crystal & space group & system & observed & method & remark & result \\
\hline
NbO & Pm-3m & Se substituting for O, 1 in 12 & - & PBEsol & - & average distance from the impurity site to the 4 nearest atoms 2.412 angstrom; relative change in mean atomic volume 5.046 % \\
Zn3CdSe4 & P-43m & - & Zn3CdSe4 (alloy, F-43m): band gap 2.46 eV (film, 15 K, photoluminescence) & PBE0 & - & theoretical bandgap 2.45 eV \\
NbWCN & P3m1 & - & - & r²SCAN & - & unit-cell parameter a 2.931 angstrom; lattice constant c 5.747 angstrom; density ρ 11.76 g/cc; mean nearest-neighbour distance 2.193 angstrom; shortest interatomic distance d_min 2.162 angstrom \\
SnGe4STe4 & Cm & (010) surface, 6.3 Å film & - & PBE & - & IP 4.91 eV \\
willemite-II silicon nitride & - & neutral vacant N site, 28-atom supercell & - & PBE & - & total spin moment ms of the cell 1 μ_B; largest atomic spin magnetic moment 0.265 μ_B \\
TaWS2Se2 & P3m1 & As substitutional on S (next to 3 Ta), sublattice concentration 1/8 & - & LDA & - & electronic DOS in a window of about ±0.4 eV centered on the Fermi energy 0.384 states/eV per atom \\
Ga4SeS3 & Cm & sheet, N = 2 layers & - & PBEsol+D3(BJ) & - & mh* (harmonic average over directions) 3.951 m_0 \\
Ba2ZrSnO6 & Fm-3m & neutral vacant Zr site, 40 atoms per supercell, pure elements as reference & - & SevenNet-0 (machine-learned potential) & - & formation energy E_f 15.01 eV \\
(001) cotunnite-type thorium disulfide surface & - & 8.6 Å slab & - & PBE0 & - & theoretical bandgap 4.62 eV \\
ZnInGaTe4 & I-4 & - & - & PET-OMAD-S (machine-learned potential) & - & modulus of rigidity (Hill average) 19.35 GPa; Hill Young's modulus EH 49.14 GPa; C11 54.37 GPa; C12 31.50 GPa; C13 25.49 GPa; C33 48.15 GPa \\
SnGe2 & C2/m & - & - & GFN1-xTB (tight binding) & - & cell volume per atom 26.7 Å³/atom \\
CdInGaSe4 & P222 & - & - & MACE-MPA-0 (machine-learned potential) & - & bulk elastic modulus 32 GPa \\
TaMoCN & P3m1 & - & - & PBE & - & cell volume per atom 10.8 Å³/atom \\
(010) MgCd2Te3 surface & Imm2 & 20.6 Å slab & - & PBE+D3 & - & EA 3.95 eV \\
(010) Sb4AsPS4 surface & Cm & 7.9 Å slab & - & PBEsol & - & IP 5.23 eV \\
CaCu2O3 & Pmmn & - & - & optB88-vdW & - & cell volume per atom 12.3 Å³/atom \\
GeSiO4 & I4_1md & In substitutional on Ge, sublattice concentration 1/6 & - & PBE+D3 & doubtful & total spin moment ms of the cell 0.003 μ_B; largest atomic spin magnetic moment 0.000 μ_B \\
cubic potassium hexabromoplatinate(IV) & - & (111)-oriented surface, 5.8 Å slab & - & SCAN & - & theoretical bandgap 1.94 eV \\
B6C3SeS2 & - & sheet & - & SevenNet-l3i5 (machine-learned potential) & doubtful: the cell and its end members may not have kept one structure & mixing energy relative to isostructural B2CSe and B2CS sheets -6.776 meV atom⁻¹ \\
(11-20) Cd2PI surface & R3m & 4.3 Å slab & - & PBEsol & - & surface energy 0.22 J/m2 \\
Zr2TiSiO8 & I-4m2 & - & - & PBE & - & unit-cell parameter a 6.769 angstrom; lattice constant c 6.225 angstrom \\
(010) OsSbSe surface & P2_1/c & 12.6 Å slab & - & PBEsol & - & EA 4.58 eV \\
Ta3Al5 & P4/mmm & neutral Ta vacancy (site 1 of 3), 32-atom cell & - & PBE & - & average displacement of first-nearest-neighbor atoms away from the defect site -0.021 angstrom; max. displacement of host atoms 0.075 angstrom \\
CSi5 & P3m1 & neutral vacant Si site (site 5 of 5), 24-atom supercell & - & SCAN & doubtful & electronic DOS in a window of about ±0.4 eV centered on the Fermi energy 0.224 states/eV per atom \\